Calculated properties

BaSi [#63] / r2SCAN meta-GGA / heat of formation -0.53 eV/atom [lab value: formation enthalpy -100.2 kJ/mol (powder, Knudsen effusion vapour pressures)]
TiO2 [Fd-3m] / r2SCAN meta-GGA / density 1.83 g/cm3 / ΔE vs. competing phases 137 meV atom⁻¹ / atomization energy per atom 6.64 eV/atom [lab value: TiO2 (phase not stated): cohesive energy 6.45 eV per atom (heats of formation); TiO2 (rutile, P42/mnm): density 4.17 g/cm³]
In4LiPt2 [#123] / r2SCAN meta-GGA / computed E_gap 0.00 eV
KCuHfS3 [Cmcm] / HSE06 hybrid DFT / computed minimum direct band gap 1.68 eV [lab value: optical gap 1.7 eV (roughly, at an unstated temperature, by diffuse reflectance, on a powder)]
AsCsHg [#194] / r2SCAN+rVV10 / net magnetic moment μ 0.00 Bohr magnetons per atom
MgCdBr4 [R-3m] / optB86b-vdW / density 4.53 g/cm3 / ΔE vs. competing phases 5 meV atom⁻¹
Br3InK2 [#71] / vdW-DF-cx / atomic volume 35.6 Å³ per atom
Ca2O4Ti [#61] / DFT (PBEsol) (remark: without LO-TO splitting) / ω_max(Γ) 792 1/cm
Ga7Pt3 [#229] / r2SCAN, from the optical spectrum / ω_p,intra 4.98 eV
Al3O7V [#160] / PET-OMat, quasi-harmonic to first order (on a structure that the potential relaxed and DFT didn't) / direction-averaged linear CTE at room temperature (MLIP) 1.4 ppm/K / mean linear thermal expansion coefficient from 300 to 1000 K predicted by a machine-learning potential 3.0 ppm/K / mean Grüneisen constant at room temperature using a machine-learned force field 0.25 / MLIP-predicted coefficient of thermal expansion α_a at room temperature 1.0 ppm/K / linear thermal expansivity parallel to b at room temperature (machine-learned force field) 1.0 ppm/K / linear thermal expansion coefficient α_c at room temperature calculated with a machine learning interatomic potential 2.2 ppm/K
Heusler Ag2InLi [#225] / DFT (PBEsol) / square-wire resistivity ρ (w = 8 nm, T = 300 K) 18.8 μΩ·cm
O2Pr2Se [#38] / HSE06 hybrid DFT (remark: 4f levels left out) / computed minimum direct band gap 3.64 eV
O7Pr6Se2 [#157] / r2SCAN, of the electrons alone, at long wavelengths / refractive index n 2.171 / n_max − n_min 0.010
CF5NO [#8] / rev-vdW-DF2 / atomic volume 14.8 Å³ per atom
Br2I2Ta [#71] / optB86b-vdW / density 6.09 g/cm3 / ΔE vs. competing phases -12 meV atom⁻¹
C2IY2 [#15] / r2SCAN meta-GGA / density 5.25 g/cm3 / ΔE vs. competing phases 8 meV atom⁻¹ / atomization energy per atom 5.77 eV/atom / electronic density of states at the Fermi level N(E_F) 0.24 per eV per atom
Cu2NaO3 [#65] / r2SCAN, from the optical spectrum / ω_p,intra 3.36 eV
HfO3Pb [#46] / r2SCAN meta-GGA / highest hole effective mass in any crystal direction 1.65 m0 / splitting between the top two valence bands at the VBM 0.56 eV / smallest splitting between the lowest and next conduction bands near the conduction band minimum 1.25 eV / smallest energy separation to the next band among states near the valence band maximum 0.44 eV
ILa [#194] / r2SCAN+rVV10 / density 6.73 g/cm3 / atomization energy per atom 4.13 eV/atom
DyO6Pb2Sb [#146] / HSE06 hybrid DFT (remark: 4f levels left out) / computed E_gap 4.09 eV
YSn2 [I41/amd] / DFT (PBEsol) / density 7.14 g/cm3 / electronic density of states at the Fermi level N(E_F) 0.41 per eV per atom
Ni3InC [Pm-3m], wavelength: 633, thickness: 10 / DFT (PBEsol) / spectrally averaged (400–700 nm) volume-normalised absorption of a small nanosphere in water 15.9 μm² per μm³ / spectrally averaged (700–1350 nm) volume-normalised absorption of a small nanosphere in water 8.5 μm² per μm³ / average interband ε_2 from 800 to 2500 nm 24.8
K2O [#225] / HSE06+D3 / computed E_gap 3.40 eV
KBaScF6 [F-43m] / r2SCAN meta-GGA / heat of formation -3.91 eV/atom